Compound, Symmetry, System, experiment, Functional, Remark, Result
In₅AsSb₄, "P4/mmm, #123", -, -, LDA, doubtful, density of states N(E) averaged over approximately EF ± 0.2 eV 0.511 states/eV per atom
MnCoPd₃Cu₃, "Pmm2, #25", -, -, GGA-PBE, -, magnetization M 0.87 μB per atom
CoPt₂RuSi₄, "Pm, #6", -, -, SCAN, -, magnetization M 0.03 μB per atom
WMoO₆, "Cmm2, #35", "uniaxial [001] strain of +3%, laterally clamped", -, r²SCAN, doubtful, hole effective mass (harmonic mean over directions) 1.620 m_e
Bi₅SbSeTe₈, -, "sheet, ε_biax = +1% in plane", -, MS2, -, hole effective mass (harmonic mean over directions) 0.595 m_e; elastic strain energy 1.422 meV atom⁻¹; mean normal membrane stress (tension positive) 0.717 N/m
ErYHgCd, "F-43m, #216", -, -, PET-OMat-S (machine-learned potential), without LO-TO splitting, maximum zone-center phonon frequency (no LO-TO splitting) 119 cm^-1
GeSi₅, "Pmma, #51", at 3 gigapascals, -, SevenNet-0 (machine-learned potential), -, minimum optical phonon frequency ω_min at the Γ point (imaginary modes negative) 82.85 cm^-1
K₂CuSb, "Cmcm, #63", (001) plane strained biaxially by +1%, -, r²SCAN, -, hole effective mass (harmonic mean over directions) 1.411 m_e; elastic strain energy 0.638 meV atom⁻¹; mean in-plane stress (negative in compression) 0.349 GPa
NbWS₄, "P-6m2, #187", -, -, PBEsol+SOC, -, density of states N(E) averaged over approximately EF ± 0.2 eV 0.446 states/eV per atom
Fe₃Co₂Ni, "P4/mmm, #123", +3% uniaxial deformation along [001], -, EAM (force field), -, "elastic strain energy 1.765 meV atom⁻¹; uniaxial stress (+ tensile, − compressive) 1.623 GPa"
KLaZr2O6, Pmm2, -, -, r²SCAN, doubtful, formation energy from the elements -3.49 eV atom⁻¹
CoPSe₃, "R-3, #148", -, -, LDA, "doubtful: the average over energy may be far from the value at the Fermi level itself, and can even change the other way", density of states N(E) averaged over approximately EF ± 0.2 eV 0.241 states/eV per atom
Al₅GaN₆, "P31m, #157", -, -, r²SCAN, -, V/N 10.6 Å³/atom
anti-CdCl2-type Cs2O, R-3m, at 0.5 GPa, "Cs2O (R-3m) at ambient pressure: smallest direct gap = 2.2 eV (powder, 4.2 K, optical absorption)", r²SCAN, -, theoretical direct band gap 2.110 eV
LuYOsAg, "F-43m, #216", -, -, PBEsol+SOC, -, density of states N(E) averaged over approximately EF ± 0.2 eV 0.530 states/eV per atom; average Fermi velocity 5.622 10⁵ m/s
CuAu-ordered Ga2AsSb, P-4m2, +2% biaxial strain in the (001) plane, -, GGA-PBEsol, without LO-TO splitting, maximum zone-center phonon frequency (no LO-TO splitting) 238 cm^-1
calcium titanate (CaTiO₃), "Amm2, #38", -, "CaTiO3 (orthorhombic perovskite, Pnma): density = 4.03 g/cm³", GGA-PBEsol, -, ρ 3.918 g cm⁻³; mean nearest-neighbor separation 1.967 Å; unit-cell edge length a 3.827 Å; b-axis length 5.432 Å; c 5.543 Å; average of the 12 shortest interatomic distances from the Ca site 2.747 Å
yttrium tantalate (YTaO₄), "Pmma, #51", -, -, r²SCAN, -, ΔE vs. Pmn21 order 167.9 meV atom⁻¹
Li₂TaNbO₆, "R3, #146", (0001) plane strained biaxially by +3.6%, -, HSE06@PBE, -, theoretical bandgap 5.33 eV
manganese arsenide (MnAs), "Pnma, #62", -, "MnAs (P63/mmc): ordered moment = 3.3 μB (for Mn, 4 K, neutron diffraction)", GGA-PBEsol, -, density of states N(E) averaged over approximately EF ± 0.4 eV 0.624 states/eV per atom; spin polarization ratio near the Fermi energy -40.45 %; maximum site-projected spin moment 1.705 μB
Fe5NiO8, R-3m, -, -, GGA-PBE, not the ground state, spin polarization ratio near the Fermi energy -18.32 %; maximum site-projected spin moment 3.778 μB
4H-ZnS, P63mc, -, -, revTPSS, doubtful: it includes the strain energy of another functional's geometry, energy per atom referenced to the R3m structure 0.17 meV atom⁻¹
TaNbO₅, "Pmc2₁, #26", -, -, GGA-PBEsol, -, effective mass of electrons 0.74 m_e
HgS, P63mc, -, HgS (phase not stated): density = 7.73 g/cm³, GGA-PBEsol, -, unit-cell edge length a 4.165 Å; c 13.60 Å; ρ 7.565 g cm⁻³; mean nearest-neighbor separation 2.549 Å; smallest first-neighbour distance of mercury 2.549 Å; maximum first-shell bond length around mercury 2.556 Å
CaCoCl₅, "C2/c, #15", -, -, GGA-PBEsol, -, V/N 22.1 Å³/atom
SnSi₄C₃Ge₂, "P3m1, #156", -, -, rVV10, -, V/N 15.4 Å³/atom
IrWO₅, "Amm2, #38", -, -, CHGNet 0.3.0 (machine-learned potential), -, V/N 13.7 Å³/atom
La₄Y₂O₉, "C2/m, #12", (100) plane strained biaxially by -1.5%, -, r²SCAN, -, hole effective mass (harmonic mean over directions) 1.578 m_e; elastic strain energy 4.045 meV atom⁻¹; mean in-plane stress (negative in compression) -2.814 GPa
zinc germanium nitride (ZnGeN₂), "R3m, #160", (0001) plane strained biaxially by +1.6%, -, LDA, -, unit-cell edge length a 3.208 Å; c 15.47 Å; ρ 6.001 g cm⁻³; mean nearest-neighbor separation 1.872 Å; smallest first-neighbour distance of germanium 1.776 Å; maximum first-shell bond length around germanium 1.976 Å
CdHgZnS₃, "P3m1, #156", -, -, GGA-PBEsol, -, minimum optical phonon frequency ω_min at the Γ point (imaginary modes negative) 27.16 cm^-1
HfZr₃O₈, "I-42m, #121", (110) plane strained biaxially by +1.6%, -, PET-OMAD-S (machine-learned potential), -, elastic strain energy 4.784 meV atom⁻¹; mean in-plane stress (negative in compression) 4.050 GPa
tin disulfide (SnS₂), -, sheet, -, rev-vdW-DF2, -, IP 6.70 eV